Computed values

[GGA-PBEsol] HfO2 in Pca21: polycrystalline shear modulus in the Voigt-Reuss-Hill approximation = 114.1 GPa, Young's modulus E in the Hill approximation = 292.2 GPa, VRH Poisson's ratio = 0.281, speed of sound (longitudinal, polycrystalline) = 5.947 km s⁻¹, isotropic aggregate V_S = 3.285 km s⁻¹; vs lab value: HfO2 (P21/c): shear modulus 109.2 GPa (powder, sonic resonance at room temperature); HfO2 (phase not stated): Young's modulus 220 GPa, Poisson's ratio 0.25 (bulk value)
[MACE-MPA-0 (machine-learned potential)] Mo₅Cr₂ in Fmmm: average volume per atom = 14.7 Å3/atom
[rev-vdW-DF2] FeNi in Pm-3m: magnetization M = 1.69 Bohr magnetons per atom; vs lab value: Fe0.5Ni0.5 (alloy, Fm-3m): saturation moment per atom 1.69 μB (experimental value quoted from Swartzendruber et al.)
[DFT-LDA] rutile NbO2 in P42/mnm: N(E) within ~0.2 eV of E_F = 0.516 states/eV per atom